Simulation summary

orthorhombic ordered Ba₀.₂₅Sr₀.₇₅O₂ (Pmm2, #25), +2.25% shear strain between [001] and [100] by HSE06 => calculated Eg (direct) 4.585 eV, median of the energy distribution of optical transitions 11.48 eV
chalcopyrite CuInSe₂, +3.6% shear strain between [001] and [100] by HSE06 => calculated VBM–CBM gap 0.7 eV; vs lab value: unstrained CuInSe2 (chalcopyrite, I-42d): band gap = 1.04 eV
trigonal Rh₃NiGa₂ (P-3m1, #164) by BEEF-vdW (remark: doubtful: it includes the strain energy of another functional's geometry) => heat of formation -0.5 eV/atom
ilmenite CdSnO₃ (R-3, #148), -1.2% uniaxial strain along [1-100] by PBEsol => calculated VBM–CBM gap 1.1 eV; vs lab value: unstrained CdSnO3 (ilmenite, R-3): band gap = 3.07 eV
monoclinic SrBi₂O₄ (C2/m, #12) by DSH => calculated VBM–CBM gap 4.9 eV
Ta5Au (C2/m) by HSE06 => heat of formation -0.1 eV/atom
monoclinic Co₃RuNi₄Si₄ (Pm, #6) by PBEsol => volume 11 Å^3/atom
trigonal Hf₂TiSiC₄ (P3m1, #156), P3m1 order with 10% unlike pairs by DSH => calculated VBM–CBM gap 1.4 eV
triclinic Ir₄Al₅ (P-1, #2), on the lattice of Ag4Al5 by HSE06 => density of electronic states g(E) within roughly 0.2 eV on either side of the Fermi level 0.476 states/eV per atom
BaPdO3 (P63mc) by HSE06 => density ρ 6.405 g cm⁻³, mean nearest-neighbor separation 2.138 angstrom, lattice parameter a 5.736 angstrom, unit-cell parameter c 5.309 angstrom, average distance from the Ba site to its 3 nearest neighbors 2.745 angstrom
27H-SiC, +1% biaxial strain in the (0001) plane, other dimensions held by AK13 => calculated VBM–CBM gap 2.8 eV; vs lab value: unstrained SiC (3C): band gap = 2.3 eV (indirect; same value listed for 0 K and room temperature)
rhombohedral ordered Zr₀.₅Hf₀.₅O₂ (R-3m, #166) by MACE-MPA-0 (machine-learned potential) => volume 11 Å^3/atom
monoclinic Li₂US₃ (C2/m, #12) by r2SCAN => largest local spin magnetic moment μ_spin 2.047 Bohr magnetons
C2H10N2O5 (P21212), at 8 GPa by HSE06+D3(BJ) => calculated Eg (direct) 4.924 eV
La4SiSbTe2 (Imma) by PBEsol => heat of formation -1.3 eV/atom
Zr3CuAs (Cmcm) by PET-MAD-S 1.6 (machine-learned potential) (remark: without LO-TO splitting) => top zone-centre optical mode 311 1/cm
tetragonal CaInAlSe₄ (I-4, #82), +1% biaxial strain in the (100) plane by SevenNet-l3i5+D3(BJ) (machine-learned potential) => strain energy per atom 0.744 meV per atom, average in-plane normal stress (+ tensile, − compressive) 0.416 GPa
monoclinic CaMgAsO₄F (C2/c, #15) by B3LYP => calculated VBM–CBM gap 6.5 eV
trigonal TlNO₂ (P3₁21, #152), -1.2% biaxial strain in the (0001) plane by SG4 => calculated Eg (direct) 1.403 eV
trigonal LaIrBiO₆ (P-31c, #163) by BLYP => calculated VBM–CBM gap 0.0 eV
tetragonal V₄CrMn (P4/mmm, #123), -1.2% biaxial strain in the (100) plane by PBEsol => density of electronic states g(E) within roughly 0.2 eV on either side of the Fermi level 0.840 states/eV per atom, strain energy per atom 4.616 meV per atom, average in-plane normal stress (+ tensile, − compressive) -5.087 GPa
tetragonal ScMnPb (P4/nmm, #129), on the lattice of ScMnGe by PBEsol+DMFT => calculated VBM–CBM gap 0.0 eV
Ti7Te (Fm-3m), at 6 GPa by r2SCAN => lattice parameter a 8.108 angstrom, density ρ 5.765 g cm⁻³, mean nearest-neighbor separation 2.867 angstrom, shortest Te–X distance (X in the first shell) 2.867 angstrom, longest Te bond length in the first coordination shell 2.867 angstrom, relative volume variation -4.577 %
Hf2TiSiO8 (P2/m) by LDA (remark: doubtful: it includes the strain energy of another functional's geometry) => heat of formation -3.4 eV/atom
cubic KNbSe₃ (Pm-3m, #221) by PET-OMat-S (machine-learned potential) => volume 27 Å^3/atom
tetragonal CrCo₂PdN (P4/mmm, #123) by r2SCAN => heat of formation -0.1 eV/atom
rhombohedral ScB₆As₇ (R3, #146) by r2SCAN => elastic-constant Debye temperature TD 462.3 K
tetragonal BaTaNO₂ (P4/mmm, #123) by r2SCAN => direction-averaged hole mass mh (harmonic mean) 0.313 m0, arithmetic mean of the Voigt and Reuss shear moduli 136.8 GPa, Hill-averaged Young's modulus 335.6 GPa, stiffness matrix element C11 380.4 GPa, stiffness matrix element C12 110.3 GPa
SnBiTe3 (R-3) by rev-vdW-DF2 => volume 36 Å^3/atom
trigonal Nb₂Ru (P-3m1, #164) by HSE06 (remark: without LO-TO splitting) => top zone-centre optical mode 255 1/cm
tetragonal MgCdY₆Zn₄ (P4/mmm, #123) by HSE06 => heat of formation -0.4 eV/atom
rhombohedral KNbO₃ by MACE-MPA-0 (machine-learned potential) => heat of formation -2.6 eV/atom; vs lab value: KNbO3 (orthorhombic perovskite, Amm2): formation enthalpy = -1336 kJ/mol (powder, 298 K, oxide melt solution calorimetry with thermochemical cycle)